Compound & Symmetry & Case & Theory & Remark & Result & expt. \\
\hline
Nb2 Ru1 & P-3m1 & fixed Hf2Ru cell & HSE06 & - & DOS within ~0.2 eV of EF 0.322 states/eV per atom & - \\
Ta1 Zn3 & P-6m2 & - & WC & - & DOS within ~0.2 eV of EF 0.525 states/eV per atom; Fermi-surface average of vF 5.327 10⁵ m/s & - \\
Bi2SiO5 & Cmc21 & -2% uniaxial strain along [100] & optB88-vdW & - & E_strain 1.861 meV/atom; stress along the uniaxial loading direction (positive for tension) -2.053 GPa & - \\
Ge4 Si1 Sn7 & P3m1 & +0.8% isotropic strain within the (0001) plane & r2SCAN & - & cell parameter a 4.408 angstrom; c-axis lattice parameter 21.43 angstrom; crystal density 5.293 g cm⁻³; average nearest-neighbor distance 2.665 angstrom; smallest first-neighbour distance of tin 2.615 angstrom; longest center-to-vertex distance in the Sn coordination polyhedron 2.814 angstrom & - \\
MnFeZnAl3 & I4/mmm & on the lattice of MnFeAgAl3 & PBEsol+DMFT & - & largest persistent d-electron local moment in the paramagnet 1.932 μB; maximum instantaneous local moment of a d shell 2.499 μB & - \\
ordered Sn0.375Si0.125Ge0.5 & Amm2 & +0.5% isotropic strain within the (100) plane & MACE-MPA-0 (machine-learned potential) & - & frequency of the lowest Γ-point optical mode (negative values denote imaginary frequencies) 44.02 1/cm & - \\
BiSAt & P21/m & - & r2SCAN+D3(BJ) & - & formation energy per atom -0.57 eV atom⁻¹ & - \\
Fe1 Ir2 Rh1 & I-4m2 & at a pressure of 2 GPa & mBEEF & - & magnetic moment per atom 0.86 Bohr magnetons per atom & - \\
LaPtIn3 & I4mm & +2% biaxial strain in the (001) plane, other dimensions held & HISS & - & DOS within ~0.2 eV of EF 0.377 states/eV per atom; E_strain 9.365 meV/atom; average of the two in-plane principal stresses (tension taken as positive) 2.878 GPa & - \\
D022 TiAl3 & - & - & r2SCAN & - & formation energy per atom -0.44 eV atom⁻¹ & formation enthalpy = -146.4 kJ/mol (DO22, 298 K) \\
Ca4N2ClI & R-3m & -1.2% biaxial strain in the (11-20) plane & r2SCAN+D4 & - & calculated smallest direct gap 2.707 eV & - \\
F6 N1 O2 Pt1 & Cmmm & - & r2SCAN+rVV10 & - & calculated Eg 0.00 eV & - \\
ordered GaAlTe2.5Se0.5 & P1 & - & PBEsol & - & calculated Eg 0.91 eV & - \\
Br3 Cl1 Cs1 Mg1 Rb1 & Imm2 & - & PBEsol & - & G_VRH 8.28 GPa; modulus of elasticity (Hill average) 21.65 GPa; highest Gamma-point phonon wavenumber of the calculated cell 242.4 1/cm; alloy formation enthalpy from the I4mm parent compounds RbCsMgCl4 and RbCsMgBr4 -6.603 meV/atom; Hill-averaged Poisson ratio 0.307; vL (polycrystal) 2.825 km s⁻¹ & - \\
As2 Se3 & C2/m & -1% uniaxial deformation along [010] & rVV10 & - & volume per atom 25.0 Å^3/atom & unstrained As2 Se3 (C2/m): volume = 23.13 Å³/atom (diffraction) \\
Hf3Sn & Pm-3n & - & MS2 & doubtful: it includes the strain energy of another functional's geometry & formation energy per atom -0.29 eV atom⁻¹ & - \\
CuAu2InSb2 & P-4m2 & - & PBEsol & - & formation energy per atom 0.02 eV atom⁻¹ & - \\
F1 Lu1 O3 Se1 & P21/m & - & r2SCAN & - & frequency of the lowest Γ-point optical mode (negative values denote imaginary frequencies) 47.36 1/cm & - \\
K2 Na2 O1 Se1 & P4mm & - & PBEsol & - & frequency of the lowest Γ-point optical mode (negative values denote imaginary frequencies) -41.07 1/cm; direction-averaged optical dielectric constant 3.804; directionally averaged long-wavelength refractive index 1.950; signed birefringence (nε − nω) -0.001 & - \\
Nb4InC2P & P-6m2 & - & PBEsol & - & volume per atom 14.4 Å^3/atom & - \\
beta-Sn & I41/amd & -3% uniaxial strain along [110] & HSE06 & - & calculated Eg 0.00 eV & unstrained Sn (I41/amd): band gap = 0 eV (a metal, no gap) \\
scheelite-type CaMoO4 & I41/a & +2% uniaxial strain along [001] & r2SCAN & - & volume per atom 13.1 Å^3/atom & unstrained CaMoO4 (I41/a): volume = 12.99 Å³/atom (298 K, diffraction) \\
AlNb2B6 & P6/mmm & on the lattice of MgNb2B6 & BEEF-vdW & - & DOS within ~0.2 eV of EF 0.267 states/eV per atom & - \\
Ag1 I2 O6 Rb1 & Pm & fixed RbKI2O6 cell & PBEsol & - & average nearest-neighbor distance 1.999 angstrom; ⟨dNN⟩ (Ag site, 12-fold coordination) 3.126 angstrom & - \\